{"compound": "MgCu2-type ZrZn2", "method": "r²SCAN+rVV10", "remark": "doubtful", "N(E) within ~0.4 eV of E_F [states/eV per atom]": 0.914}
{"compound": "Mn1 Ni1 Te2(10-10) slab", "space_group": "P-3m1, trigonal", "system": "film thickness 10.4 Å", "method": "PBEsol", "surface energy γ [J m⁻²]": 0.55}
{"compound": "Al2 Ga1 N1 P2(100) slab", "space_group": "Imm2, orthorhombic", "system": "film thickness 9.0 Å", "method": "AM05", "remark": "doubtful: it includes the strain energy of another functional's geometry", "surface energy γ [J m⁻²]": 0.90}
{"compound": "C1 Ge1 Si2", "space_group": "P3m1, trigonal", "system": "neutral antisite C on the Ge sublattice (C_Ge) (site 1 of 2), 32 atoms/cell", "method": "MS2", "N(E) within ~0.4 eV of E_F [states/eV per atom]": 0.172}
{"compound": "Al4 C6 Hf1 Nb1", "space_group": "C2/m, monoclinic", "method": "r2SCAN", "calculated E_g [eV]": 0.00}
{"compound": "sulvanite-type Cu3TaSe4", "experimental value": "band gap 2.43 eV (powder, optical absorption)", "method": "PBEsol", "calculated widest gap in the density of states around E_F [eV]": 1.551, "calculated E_gap (HOMO-LUMO) [eV]": 1.551}
{"compound": "Ga4 In2 S5 Se1", "system": "Ge incorporated on the Ga sublattice (Ge_Ga) (site 1 of 4) in a sheet, site fraction 1/12", "method": "PBEsol", "remark": "doubtful", "work function φ [eV]": 4.70}
{"compound": "In2NP", "space_group": "P3m1", "system": "(11-20) surface, 7.6 Å film", "method": "PET-OMAD-S (machine-learned potential)", "surface energy γ [J m⁻²]": 0.49}
{"compound": "YScAlN3", "space_group": "P1", "system": "neutral N vacancy (next to 3 Al, 2 Sc and 1 Y), 24-atom cell, from the pure elements", "method": "revTPSS", "remark": "doubtful: it includes the strain energy of another functional's geometry", "formation energy E_f [eV]": 3.16}
{"compound": "RhPb2", "space_group": "I4/mcm", "system": "(101) surface, 4.5 Å film", "method": "PBE", "work function φ [eV]": 4.06}
{"compound": "La1 Nb2 O8 Y1", "space_group": "C2, monoclinic", "method": "MACE-MPA-0 (machine-learned potential)", "elastic Debye temperature θ_D [K]": 410.8}
{"compound": "NiAl", "space_group": "Pmmn", "system": "(001) surface, 15.3 Å film", "experimental value": "NiAl (CsCl structure (B2), Pm-3m): work function 4.81 eV ((110) face, photoemission low-energy cutoff)", "method": "PBE", "work function φ [eV]": 3.88}
{"compound": "cubic TaC(110) slab", "system": "film thickness 7.9 Å", "method": "optB88-vdW", "calculated E_g [eV]": 0.00}
{"compound": "Al2 Ga2 In1 P5", "space_group": "Cm, monoclinic", "method": "MACE-MPA-0 (machine-learned potential)", "formation energy [eV/atom]": -0.46}
{"compound": "Ge2 Si3(110) slab", "space_group": "C2/m, monoclinic", "system": "d_slab = 7.7 Å, hydrogen termination", "method": "PBE0@PBE", "calculated minimum direct energy gap [eV]": 2.945}
{"compound": "1T-SnSe2", "space_group": "P-3m1", "system": "sheet, 2 layers", "method": "HSEsol", "ionization energy [eV]": 6.51}
{"compound": "Li1 Na3 S4(11-20) slab", "space_group": "P-6m2, hexagonal", "system": "film thickness 6.5 Å", "method": "HSE06@PBE", "ionization energy [eV]": 4.84}
{"compound": "Al1 B1 N2(11-20) slab", "space_group": "P3m1, trigonal", "system": "film thickness 7.2 Å", "method": "vdW-DF", "calculated E_g [eV]": 2.49}
{"compound": "Ni1 Pt1", "space_group": "R-3m, rhombohedral", "system": "Ir incorporated on the Pt sublattice (Ir_Pt), site fraction 1/16", "method": "LDA", "N(E) within ~0.4 eV of E_F [states/eV per atom]": 1.462, "spin polarization near the Fermi level [%]": -38.49, "maximum local spin moment [Bohr magnetons]": 0.714}
{"compound": "hexagonal Pd2Si(10-10) slab", "system": "film thickness 16.8 Å", "method": "PBE", "remark": "doubtful: it includes the strain energy of another functional's geometry", "surface energy γ [J m⁻²]": 1.44}
{"compound": "Al2 C1 S1", "space_group": "R3m, rhombohedral", "system": "Cl incorporated on the S sublattice (Cl_S), site fraction 1/7", "method": "PBE", "lattice parameter along the a axis [angstrom]": 3.450, "c lattice constant [angstrom]": 18.41, "mean distance between the dopant and its 4 nearest neighbours [angstrom]": 2.555, "ΔV_atom/V_atom [%]": 0.446}
{"compound": "Al2Cu", "space_group": "P-3m1", "system": "(10-10) surface, 7.4 Å film", "method": "PBEsol", "surface energy γ [J m⁻²]": 1.17}
{"compound": "Al2 As2 Ga1 P1(010) slab", "space_group": "Imm2, orthorhombic", "system": "film thickness 6.0 Å", "method": "PBE", "ionization energy [eV]": 5.35}
{"compound": "Bi1 F6 Na1", "space_group": "Fm-3m, cubic", "system": "neutral Bi self-interstitial (Bi_i), 32-atom supercell, elemental reference states", "method": "PBEsol", "formation energy E_f [eV]": -3.70}